DFT results

Task: estimate the HSE06 result for NaSr4Y(BO3)4 in P2/m.
Answer: magnetic moment per atom 0.0 μB per atom

Task: estimate the r2SCAN result for the monoclinic Ti$_{6}$CN$_{3}$ (20-3) surface in P2$_{1}$/m.
Answer: E$_{surf}$ 2.2 J/m²

Q: What does HSE06 give for orthorhombic PaSbO$_{4}$ in Pna2$_{1}$?
A: The computed smallest valence-to-conduction band separation at the same k-point is 4.39 eV and the computed energy gap including spin-orbit interaction is 4.32 eV.

Experiment gives FeWO4 (P2/c) a bulk modulus of 136 GPa (powder, high-pressure XRD to 20 GPa).
Q: What does r2SCAN+U give for orthorhombic FeWO$_{4}$ in Cmmm?
A: The incompressibility is 230 GPa.

Q: What does r2SCAN+U+rVV10 give for trigonal Li$_{2}$Ni$_{4}$O$_{5}$ in P-3m1?
A: The E$_{form}$ is -1.4 eV/atom.

Task: estimate the r2SCAN result for the (130) surface of CeZr2N4 in Cmcm.
Answer: E$_{surf}$ 1.3 J/m²

Task: estimate the r2SCAN result for tetragonal Ni$_{13}$Pd$_{5}$In$_{6}$N$_{4}$ in P4/mmm.
Answer: G 63 GPa and elastic modulus (E) 169 GPa

Task: estimate the PBEsol result for hexagonal KBaMg₂AgAs₃ in No. 186.
Answer: cell volume per atom 27 Å^3/atom

Task: estimate the HSE06 result for CdIn2SiP4 in I-42m.
Answer: cell volume per atom 23 Å^3/atom

Q: What does r2SCAN+rVV10 give for the (01-14) surface of CeThO4 in P-3m1?
A: The E$_{surf}$ is 1.7 J/m².

Q: What does r2SCAN+rVV10 give for the monoclinic SnTe$_{3}$ (100) surface in C2/m?
A: The E$_{surf}$ is 0.2 J/m².

Q: What does r2SCAN+rVV10 give for Ca2AlSbO6 in P21/c?
A: The G is 108 GPa and the elastic modulus (E) is 271 GPa.

Task: estimate the RPBE result for the monoclinic Pb$_{3}$Bi$_{24}$ThTe$_{12}$Se$_{12}$S$_{4}$ (001) surface in Cm (remark: on the S side of (001), O next to Th, H to S).
Answer: DFT-RPBE H$_{2}$O dissociation barrier starting from the gas-phase molecule 0.54 eV, dissociation barrier of adsorbed H$_{2}$O (RPBE) 0.78 eV, transition-state energy E$_{TS}$ for dissociative adsorption of H$_{2}$O with the RPBE functional 0.54 eV and RPBE energy of H$_{2}$O fragments coadsorbed on neighboring sites 0.29 eV

Task: estimate the HSE06 result for monoclinic Ba$_{2}$PbTeO$_{6}$ in C2/m.
Answer: computed band gap 2.9 eV

Task: estimate the r2SCAN result for the B20 RuGe (221) surface (remark: may be polar).
Answer: E$_{surf}$ 1.9 J/m²

Q: What does r2SCAN give for the (100) surface of Mn3Al in I4/mmm?
A: The E$_{surf}$ is 1.9 J/m².